Computed values

| formula | symmetry | system | functional | result | experiment |
|---|---|---|---|---|---|
| rhombohedral Ni₃Co₃S₈ | R3̄m, rhombohedral | - | r2SCAN meta-GGA | largest atomic magnetic moment 1.87 μB; saturation magnetic polarisation Js 0.13 T; absolute spin polarisation at the Fermi level 43 % | - |
| YFe2O4 | C2/m | - | r2SCAN+U | net magnetization 0.0 μB per atom | - |
| ZrCu2Cd | Fm-3m | - | r2SCAN meta-GGA | enthalpy of formation -0.2 eV per atom | - |
| rhombohedral NaSc₂InS₄ | R3̄m, rhombohedral | - | r2SCAN+rVV10 | density 3.51 g cm⁻³; E_coh per atom 4.84 eV per atom | - |
| tetragonal MgBe₄S₅ | I4̄, tetragonal | compare: mixture | DFT (PBEsol) | Eg (PBEsol) 3.07 eV | - |
| zinc-blende CoO | F-43m | - | r2SCAN+rVV10 | volume per atom 11 Å^3/atom | CoO (Fm-3m): volume 9.71 Å³/atom (diffraction) |
| orthorhombic Ag₃Sb | Pmma, orthorhombic | - | r2SCAN meta-GGA | theoretical energy gap 0.0 eV | Ag3Sb (phase not stated): band gap 0 eV (metallic, no gap) |
| tetragonal SrBiO₂Cl | I4₁/amd, tetragonal | - | r2SCAN+rVV10 | density 6.19 g cm⁻³; signed distance to the hull of all other phases (positive above) -54 meV per atom; E_coh per atom 4.60 eV per atom | - |
| triclinic Ni₉As | P1̄, triclinic | - | DFT (PBE) | volume per atom 11 Å^3/atom | - |
| tetragonal Zn₃FeSe₄ | P4̄m2, tetragonal | transition: Néel | PBE force theorem, Monte Carlo | Néel temperature T_N from force-theorem exchange parameters 241 K | - |
| FeSi-type RhSi | - | - | DFT (PBE) | density 8.29 g cm⁻³; signed distance to the hull of all other phases (positive above) 28 meV per atom; E_coh per atom 5.93 eV per atom; density of states at the Fermi energy 0.13 per eV per atom | density 8.5 g/cm³ (B20, X-ray density) |
| hexagonal HfIrSn | P6̄2m, hexagonal | - | r2SCAN meta-GGA | elastic shear modulus 71.4 GPa; E-modulus 189 GPa | - |